Computed values

LiAsSe2 [C2/m, #12]
functional: GW (G0W0@PBE)
calculated E_g: 0.68 eV
experimental value: LiAsSe2 (Cc): band gap 1.11 eV (powder)

WRu [P4/mmm, #123]
functional: LDA (VWN)
D(E) averaged from about 0.2 eV below to about 0.2 eV above E_F: 0.991 states/eV per atom
average Fermi velocity: 6.021 10⁵ m/s